{"formula": "Hf3N2O3", "sg": "Cmcm", "case": "at 8 GPa", "xc": "rSCAN", "calculated Eg^dir [eV]": 3.956}
{"formula": "ZrHfSi2O8", "sg": "I-4m2, tetragonal", "case": "+1.2% uniaxial strain along [100]", "xc": "HSE06@PBE", "calculated Eg^dir [eV]": 7.156}
{"formula": "Li2TaSbO6", "sg": "R3", "case": "at 12 GPa", "xc": "GW (G0W0@PBE)", "calculated Eg^dir [eV]": 5.475}
{"formula": "AlGa2PAs2", "sg": "Imm2, orthorhombic", "case": "+1% biaxial strain in the (001) plane", "xc": "PBE", "calculated Eg^dir [eV]": 1.011}
{"formula": "ordered CdS0.5Se0.5", "sg": "P-4m2, tetragonal", "case": "+3.6% shear strain between [100] and [001]", "xc": "PBE0@PBE", "calculated Eg^dir [eV]": 2.311}
{"formula": "ordered Si0.5Ge2.5N4", "sg": "R-3m, rhombohedral", "xc": "PBE+D3", "calculated Eg^dir [eV]": 2.240}
{"formula": "lanthanum oxytelluride", "sg": "I4/mmm, tetragonal", "xc": "HSE06", "calculated Eg^dir [eV]": 3.123}
{"formula": "willemite-II Si3N4", "sg": "I-43d", "xc": "MS2", "calculated Eg^dir [eV]": 4.685, "experiment": "Si3N4 (cubic spinel, Fd-3m): band gap = 4.8 eV (powder, soft X-ray absorption and emission spectroscopy)"}
{"formula": "B2NP", "sg": "P-4m2, tetragonal", "xc": "HSE06", "calculated Eg^dir [eV]": 1.285}
{"formula": "TiZrBa2O6", "sg": "P4/mmm, tetragonal", "case": "-1.2% uniaxial strain along [110]", "xc": "rev-vdW-DF2", "calculated Eg^dir [eV]": 1.953}
{"formula": "beta-Zr2N2S", "xc": "HSE06@PBE", "calculated Eg^dir [eV]": 2.825}
{"formula": "wurtzite Si0.5Ge0.5", "sg": "P6_3mc, hexagonal", "xc": "HSEsol", "calculated Eg^dir [eV]": 0.955}
{"formula": "titanium(IV) oxide", "sg": "P3_121, trigonal", "xc": "PBEsol", "calculated Eg^dir [eV]": 3.516, "experiment": "TiO2 (anatase, I41/amd): smallest direct gap = 3.5 eV"}
{"formula": "Ti2LaKO6", "sg": "P4/mmm, tetragonal", "case": "on the lattice of KLaHf2O6", "xc": "PBEsol", "calculated Eg^dir [eV]": 1.819}
{"formula": "vanadia", "sg": "P-1, triclinic", "xc": "PBE0", "calculated Eg^dir [eV]": 4.189, "experiment": "V2O5 (Pmmn): smallest direct gap = 2.3 eV (powder, diffuse reflectance)"}
{"formula": "TiSO5", "sg": "Pnma, orthorhombic", "xc": "PBE", "calculated Eg^dir [eV]": 2.155}